Crystal  Symmetry  System  Theory  Remark  Result  measured
Sr3Be3SbAs2H3  R3  -  r2SCAN+D3(BJ)-ATM  doubtful: it includes the strain energy of another functional's geometry  energy of mixing ΔE$_{mix}$ (reference states: SrBeAsH and SrBeSbH, both in space group P3m1) 8.596 meV atom⁻¹  -
Al6N5P  P31m  +2.4% biaxial strain in the (0001) plane, other dimensions held  DD-PBE0  -  theoretical direct gap E$_g$,dir 4.281 eV  -
Ca$_2$RhZn$_3$  #166  -  PBEsol  -  bulk modulus B 76 GPa  -
WTaC$_2$  #25  -  r2SCAN-L  -  density of states within about 0.2 eV of the Fermi energy 0.646 states/eV per atom; average electron speed at the Fermi level 3.526 10⁵ m/s  -
ordered Ta$_{0.5}$Nb$_{0.5}$Co$_3$  #225  -  vdW-DF-cx  -  formation energy -0.25 eV/atom  -
Cu$_3$Zr$_2$TiN$_6$  #12  -  PBEsol  -  cell volume per atom 10.7 Å³ per atom  -
Ga$_2$AlNP$_2$  #119  +3% axial strain along [001] at fixed cross-section  PET-OMAD-S+D3(BJ) (machine-learned potential)  -  strain-induced change in total energy 6.777 meV atom⁻¹; applied uniaxial stress (σ > 0 for tension) 4.388 GPa  -
Ti$_6$Cu$_2$RuZn$_3$  #65  -  AM05  doubtful: it includes the strain energy of another functional's geometry  energy of mixing ΔE$_{mix}$ (reference states: Ti$_2$RuZn and Ti$_2$CuZn, both in space group P4/mmm) -12.36 meV atom⁻¹  -
In5GaAs2Sb4  C2  -  r2SCAN+D3(BJ)-ATM+SOC  -  formation energy -0.25 eV/atom  -
Au$_2$CuSbSe$_4$  #121  -  r2SCAN+SOC  -  theoretical VBM–CBM gap 0.00 eV  -
ordered HgS$_{0.25}$Se$_{0.5}$Te$_{0.25}$  #65  in the unit cell of Eu$_4$SSe$_2$Te  r2SCAN  -  theoretical VBM–CBM gap 0.00 eV  -
ordered In$_{0.25}$Ga$_{0.75}$N  #160  -  PBEsol  -  theoretical direct gap E$_g$,dir 0.558 eV  In0.25Ga0.75N (alloy, wurtzite, P63mc): band gap = 2.71 eV (film, spectroscopic ellipsometry)
IBr$_3$  #2  at a pressure of 3 GPa  rVV10  -  lowest optical phonon frequency at Γ (imaginary shown as negative) 45.11 cm-1  -
TiPt6Pd  P4/mmm  at 10 GPa  r2SCAN+SOC  -  cell volume per atom 14.5 Å³ per atom  -
Mn$_2$PtNi$_9$  #164  -  r2SCAN  -  lattice parameter a 5.061 Å; cell parameter along the c axis 6.206 Å; ρ$_{calc}$ 10.05 g/cc; average nearest-neighbor distance 2.513 Å  -
ZnNi5V4O16  C2/m  -  HSE06  -  formation energy -2.04 eV/atom  -